First-principles data

La-Au-Sn compound LaAuSn in #194 | DFT (r2SCAN) | reflectance (450 nm) 43 % | reflectance (550 nm) 45 % | reflectance (633 nm) 45 % | reflectance (650 nm) 46 %
Ca-Pd-Ga compound Ca2Pd2Ga3 in #12 | DFT (r2SCAN) | quadrupole coupling size (Pd) 144 MHz | highest NQR line (Pd) 40.7 MHz
K2Os(NO)(NO2)2Cl3 in #11 | DFT (r2SCAN) | energy above hull 87 meV/atom | cohesive energy 3.98 eV/atom | density 3.11 g/cm³ | formation energy with spin-orbit coupling -0.953 eV/atom
Zr10Si3Sb3 in #189 | DFT (r2SCAN) | resistivity times mean free path along worst axis 50.3 ×10⁻¹⁶ Ω m²
Y2Mn2Ge2C in #12 | DFT (r2SCAN) | plasma frequency 1.77 eV | rms Fermi velocity 2.25 ×10⁵ m/s | resistivity times mean free path 37.2 ×10⁻¹⁶ Ω m² | lowest plasma frequency 0.87 eV | highest plasma frequency 2.37 eV | resistivity times mean free path along best axis 21.7 ×10⁻¹⁶ Ω m²
ZnN4H8Te in #4 | r²SCAN+rVV10 | volume 10.3 Å³ per atom [experiment: volume = 10.78 Å³/atom (293 K, diffraction)]
SrAl2(P2O7)2 in #2 | DFT (r2SCAN) | elastic constant (C44) 69.8 GPa | elastic constant (C55) 67.8 GPa | elastic constant (C66) 43.9 GPa | elastic constant (C14) 6.4 GPa | elastic constant (C15) -17.1 GPa | elastic constant (C16) 17.7 GPa
Ca2MgAuN in P4/mmm | DFT (r2SCAN) | mean Bader basin volume (Ca) 13.6 Å³ | mean Bader basin volume (Mg) 7.6 Å³ | mean Bader basin volume (Au) 43.7 Å³ | mean Bader basin volume (N) 20.6 Å³
Sc-Zn-Ga compound Sc4Zn2Ga5 in #10 | DFT (r2SCAN) | wavelength (dip in reflectance) 540 nm | reflectance (dip in reflectance) 48 %
MnS2 (manganese sulfide) in #164 | r²SCAN+rVV10 | electron density of states mass 3.5 m_e | effective density of conduction states at 300 K 1.6e+20 per cm³ | distance to the next conduction band of its spin 0.09 eV | hole mass 0.62 m_e | hole density of states mass 1.2 m_e | effective density of valence states at 300 K 3.2e+19 per cm³
SrLa5P6 (strontium lanthanum phosphide) in #12 | r²SCAN+rVV10 | resistivity times mean free path along worst axis 31.0 ×10⁻¹⁶ Ω m²
VNiPd in Imm2 | DFT (r2SCAN) | nearest neighbours (V–Ni) 2.51 Å | nearest neighbours (V–Pd) 2.61 Å